| Compound | Space group | System | Theory | Remark | Result | observed |
|---|---|---|---|---|---|---|
| calcium lead sulfide CaPb$_2$S$_3$ | No. 164 | - | SevenNet-0 (machine-learned potential) | - | G$_H$ 26.15 GPa; Young's modulus (Voigt–Reuss–Hill average) 67.22 GPa; single-crystal elastic constant C11 83.28 GPa; single-crystal elastic constant C12 30.69 GPa; single-crystal elastic constant C13 40.12 GPa; single-crystal elastic constant C33 81.17 GPa | - |
| TaCo4Si5 | P4/mmm | - | PET-OMat-S (machine-learned potential) | - | G$_H$ 33.82 GPa; Young's modulus (Voigt–Reuss–Hill average) 95.99 GPa; single-crystal elastic constant C11 218.0 GPa; single-crystal elastic constant C12 202.2 GPa; single-crystal elastic constant C13 172.2 GPa; single-crystal elastic constant C33 250.4 GPa | - |
| Cu$_2$GeHgSeTe$_3$ | No. 8 | - | MACE-MPA-0 (machine-learned potential) | - | G$_H$ 16.47 GPa; Young's modulus (Voigt–Reuss–Hill average) 43.83 GPa; ν$_H$ 0.331; longitudinal acoustic velocity (polycrystalline average) 3.216 km/s; speed of sound (shear waves, polycrystal) 1.618 km/s; elastic-constant Debye temperature T$_D$ 176.9 K | - |
| Rh-Co-Pt compound RhCo$_6$Pt | No. 187 | - | MACE-MPA-0 (machine-learned potential) | - | G$_H$ 95.84 GPa; Young's modulus (Voigt–Reuss–Hill average) 250.5 GPa; single-crystal elastic constant C11 350.9 GPa; single-crystal elastic constant C12 163.4 GPa; single-crystal elastic constant C13 128.4 GPa; single-crystal elastic constant C33 401.9 GPa | - |
| platinum molybdenum silicide PtMo$_2$Si$_2$ | No. 12 | - | PET-OMat-S (machine-learned potential) | - | G$_H$ 46.23 GPa; Young's modulus (Voigt–Reuss–Hill average) 129.1 GPa; ν$_H$ 0.396; longitudinal acoustic velocity (polycrystalline average) 5.196 km/s; speed of sound (shear waves, polycrystal) 2.158 km/s; elastic-constant Debye temperature T$_D$ 295.9 K | - |
| barium copper oxide BaCu$_2$O$_3$ | No. 65 | - | MACE-MPA-0 (machine-learned potential) | - | G$_H$ 42.75 GPa; Young's modulus (Voigt–Reuss–Hill average) 109.6 GPa; highest zone-center phonon frequency of the computed cell 571.3 cm^-1; ν$_H$ 0.282; longitudinal acoustic velocity (polycrystalline average) 5.031 km/s; speed of sound (shear waves, polycrystal) 2.772 km/s | - |
| BaIO$_6$Tl | No. 149 | - | DFT-PBEsol | - | G$_H$ 28.72 GPa; Young's modulus (Voigt–Reuss–Hill average) 76.69 GPa; single-crystal elastic constant C11 150.8 GPa; single-crystal elastic constant C12 92.60 GPa; single-crystal elastic constant C13 46.50 GPa | - |
| BeHgGe2As4 | I-42m | - | PET-MAD-S 1.6 (machine-learned potential) | - | G$_H$ 37.48 GPa; Young's modulus (Voigt–Reuss–Hill average) 94.59 GPa; single-crystal elastic constant C11 104.0 GPa; single-crystal elastic constant C12 48.89 GPa; single-crystal elastic constant C13 49.00 GPa; single-crystal elastic constant C33 94.79 GPa | - |
| TiPdSi | Pnma | - | DFT-r2SCAN | - | G$_H$ 94.31 GPa; Young's modulus (Voigt–Reuss–Hill average) 240.5 GPa; ν$_H$ 0.275; longitudinal acoustic velocity (polycrystalline average) 6.653 km/s; speed of sound (shear waves, polycrystal) 3.705 km/s; elastic-constant Debye temperature T$_D$ 501.5 K | - |
| La-Al-Bi compound LaAlBi$_2$ | No. 191 | - | MACE-MPA-0 (machine-learned potential) | - | G$_H$ 22.86 GPa; Young's modulus (Voigt–Reuss–Hill average) 59.17 GPa; single-crystal elastic constant C11 75.01 GPa; single-crystal elastic constant C12 31.68 GPa; single-crystal elastic constant C13 34.18 GPa; single-crystal elastic constant C33 81.65 GPa | - |
| lutetium nickel tantalum oxide LuNi$_2$TaO$_6$ | No. 146 | - | DFT-r2SCAN | - | G$_H$ 74.83 GPa; Young's modulus (Voigt–Reuss–Hill average) 197.1 GPa; single-crystal elastic constant C11 284.4 GPa; single-crystal elastic constant C12 141.3 GPa; single-crystal elastic constant C13 129.0 GPa | - |
| Ag8Ga | I4/mmm | - | MACE-MPA-0 (machine-learned potential) | - | G$_H$ 21.84 GPa; Young's modulus (Voigt–Reuss–Hill average) 59.84 GPa; single-crystal elastic constant C11 116.0 GPa; single-crystal elastic constant C12 44.03 GPa; single-crystal elastic constant C13 69.46 GPa; single-crystal elastic constant C33 91.89 GPa | - |
| Hf-Sc-Al compound HfScAl | No. 194 | - | MACE-MPA-0 (machine-learned potential) | - | G$_H$ 53.49 GPa; Young's modulus (Voigt–Reuss–Hill average) 132.6 GPa; single-crystal elastic constant C11 146.3 GPa; single-crystal elastic constant C12 71.12 GPa; single-crystal elastic constant C13 35.04 GPa; single-crystal elastic constant C33 186.8 GPa | - |
| CaZn2O3 | Immm | on the lattice of SrZn2O3 | DFT-r2SCAN | - | G$_H$ 39.91 GPa; Young's modulus (Voigt–Reuss–Hill average) 106.2 GPa; ν$_H$ 0.330; longitudinal acoustic velocity (polycrystalline average) 5.650 km/s; speed of sound (shear waves, polycrystal) 2.848 km/s | - |
| tantalum niobium nitride TaNb$_2$N$_3$ | No. 155 | - | DFT-HSE06 | - | G$_H$ 258.7 GPa; Young's modulus (Voigt–Reuss–Hill average) 625.8 GPa; single-crystal elastic constant C11 672.8 GPa; single-crystal elastic constant C12 218.7 GPa; single-crystal elastic constant C13 141.5 GPa; single-crystal elastic constant C33 891.3 GPa | - |
| C$_{10}$H$_7$I$_2$NO$_3$S | No. 2 | - | SevenNet-0+D3(BJ) (machine-learned potential) | doubtful: it relaxed to a cell whose proportions differ from the given one's by over 8% | G$_H$ 4.79 GPa; Young's modulus (Voigt–Reuss–Hill average) 12.85 GPa; ν$_H$ 0.341 | - |
| Rh-Co compound Rh$_3$Co$_2$ | No. 65 | - | PET-OMat-S (machine-learned potential) | - | G$_H$ 103.9 GPa; Young's modulus (Voigt–Reuss–Hill average) 262.3 GPa; ν$_H$ 0.262; longitudinal acoustic velocity (polycrystalline average) 5.439 km/s; speed of sound (shear waves, polycrystal) 3.088 km/s; elastic-constant Debye temperature T$_D$ 434.7 K | - |
| nickel boride Ni$_2$B | No. 194 | - | MACE-MPA-0 (machine-learned potential) | - | G$_H$ 59.76 GPa; Young's modulus (Voigt–Reuss–Hill average) 161.8 GPa; single-crystal elastic constant C11 228.4 GPa; single-crystal elastic constant C12 137.5 GPa; single-crystal elastic constant C13 155.0 GPa; single-crystal elastic constant C33 357.5 GPa | - |
| Ti-Co-Ni-Al compound Ti$_2$Co$_5$NiAl$_4$ | No. 139 | - | PET-OMat-S (machine-learned potential) | - | G$_H$ 73.92 GPa; Young's modulus (Voigt–Reuss–Hill average) 192.8 GPa; single-crystal elastic constant C11 294.9 GPa; single-crystal elastic constant C12 64.68 GPa; single-crystal elastic constant C13 131.4 GPa; single-crystal elastic constant C33 229.6 GPa | - |
| potassium cadmium zinc fluoride K$_2$CdZnF$_6$ | No. 225 | - | DFT-PBEsol | - | G$_H$ 26.35 GPa; Young's modulus (Voigt–Reuss–Hill average) 70.41 GPa; single-crystal elastic constant C11 130.6 GPa; single-crystal elastic constant C12 42.23 GPa; single-crystal elastic constant C44 18.38 GPa | - |
| yttrium scandium gallium nitride Y$_2$ScGaN$_4$ | No. 69 | - | MACE-MPA-0 (machine-learned potential) | - | G$_H$ 89.34 GPa; Young's modulus (Voigt–Reuss–Hill average) 228.5 GPa; highest zone-center phonon frequency of the computed cell 620.3 cm^-1; ΔE vs. Pmm2 order 3.096 meV atom⁻¹; ν$_H$ 0.279; longitudinal acoustic velocity (polycrystalline average) 7.173 km/s | - |
| Y-Zn-In compound YZnIn | No. 194 | - | PET-MAD-S 1.6 (machine-learned potential) | - | G$_H$ 48.66 GPa; Young's modulus (Voigt–Reuss–Hill average) 117.0 GPa; energy per atom referenced to the C2/m structure -5.24 meV atom⁻¹; ν$_H$ 0.203; longitudinal acoustic velocity (polycrystalline average) 4.439 km/s; speed of sound (shear waves, polycrystal) 2.711 km/s | - |
| Ru-Pt-Ni compound RuPt$_6$Ni | No. 123 | - | SevenNet-0 (machine-learned potential) | - | G$_H$ 57.35 GPa; Young's modulus (Voigt–Reuss–Hill average) 159.3 GPa; single-crystal elastic constant C11 276.3 GPa; single-crystal elastic constant C12 219.0 GPa; single-crystal elastic constant C13 223.0 GPa; single-crystal elastic constant C33 273.1 GPa | - |
| Mo-Ni-Bi compound MoNi$_9$Bi$_2$ | No. 123 | - | MACE-MPA-0 (machine-learned potential) | - | G$_H$ 57.04 GPa; Young's modulus (Voigt–Reuss–Hill average) 151.6 GPa; single-crystal elastic constant C11 229.3 GPa; single-crystal elastic constant C12 119.9 GPa; single-crystal elastic constant C13 107.6 GPa; single-crystal elastic constant C33 204.9 GPa | - |
| rutile O$_2$Sn | No. 136 | - | MACE-MPA-0 (machine-learned potential) | - | G$_H$ 84.54 GPa; Young's modulus (Voigt–Reuss–Hill average) 218.2 GPa; single-crystal elastic constant C11 218.8 GPa; single-crystal elastic constant C12 139.3 GPa; single-crystal elastic constant C13 130.1 GPa; single-crystal elastic constant C33 355.1 GPa | shear modulus = 98 GPa (polycrystal, 293 K), Young's modulus = 263 GPa (298 K), C11 = 261.7 GPa (cassiterite (rutile structure), 298 K), C12 = 177 GPa (single crystal, ultrasonic pulse superposition), C13 = 155.5 GPa (cassiterite (rutile structure), 298 K), C33 = 449 GPa (single crystal, ultrasonic pulse superposition) |
| Mn-Co compound MnCo$_3$ | No. 187 | - | PET-OMat-S (machine-learned potential) | - | G$_H$ 105.5 GPa; Young's modulus (Voigt–Reuss–Hill average) 213.1 GPa; single-crystal elastic constant C11 239.0 GPa; single-crystal elastic constant C12 28.27 GPa; single-crystal elastic constant C13 -27.69 GPa; single-crystal elastic constant C33 233.2 GPa | - |
| BAl4PSb4 | R3m | - | MACE-MPA-0 (machine-learned potential) | - | G$_H$ 26.05 GPa; Young's modulus (Voigt–Reuss–Hill average) 68.65 GPa; single-crystal elastic constant C11 98.27 GPa; single-crystal elastic constant C12 43.12 GPa; single-crystal elastic constant C13 42.05 GPa; single-crystal elastic constant C33 115.2 GPa | - |
| zinc tin fluoride ZnSnF$_6$ | No. 148 | - | DFT-PBEsol | - | G$_H$ 24.73 GPa; Young's modulus (Voigt–Reuss–Hill average) 54.70 GPa; single-crystal elastic constant C11 47.05 GPa; single-crystal elastic constant C12 -8.76 GPa; single-crystal elastic constant C13 23.28 GPa | - |
| lithium lutetium rhodium antimonide LiLuRhSb | No. 216 | - | SevenNet-0 (machine-learned potential) | - | G$_H$ 20.88 GPa; Young's modulus (Voigt–Reuss–Hill average) 59.02 GPa; single-crystal elastic constant C11 121.1 GPa; single-crystal elastic constant C12 110.5 GPa; single-crystal elastic constant C44 47.06 GPa; ν$_H$ 0.414 | - |
| calcium platinum phosphide CaPtP$_6$ | No. 12 | - | PET-OMat-S (machine-learned potential) | - | G$_H$ 21.90 GPa; Young's modulus (Voigt–Reuss–Hill average) 56.14 GPa; ν$_H$ 0.281; longitudinal acoustic velocity (polycrystalline average) 4.198 km/s; speed of sound (shear waves, polycrystal) 2.315 km/s; elastic-constant Debye temperature T$_D$ 276.7 K | - |
| CaSnBi2O8 | Immm | - | MACE-MPA-0+D3(BJ) (machine-learned potential) | - | G$_H$ 43.76 GPa; Young's modulus (Voigt–Reuss–Hill average) 116.1 GPa; highest zone-center phonon frequency of the computed cell 646.7 cm^-1; ΔE vs. Cmmm order 32.53 meV atom⁻¹; ν$_H$ 0.327; longitudinal acoustic velocity (polycrystalline average) 4.989 km/s | - |
| Zr-Ta-Nb compound ZrTaNb | No. 156 | - | MACE-MPA-0 (machine-learned potential) | - | G$_H$ 21.15 GPa; Young's modulus (Voigt–Reuss–Hill average) 60.02 GPa; single-crystal elastic constant C11 137.4 GPa; single-crystal elastic constant C12 109.7 GPa; single-crystal elastic constant C13 109.7 GPa; single-crystal elastic constant C33 188.5 GPa | - |